How well do first-principles methods describe CeCuS2 (P21/c)?

Volume. Calculations give 20.2 Å³/atom with r²SCAN. Measurements give 20.40 Å³/atom (diffraction).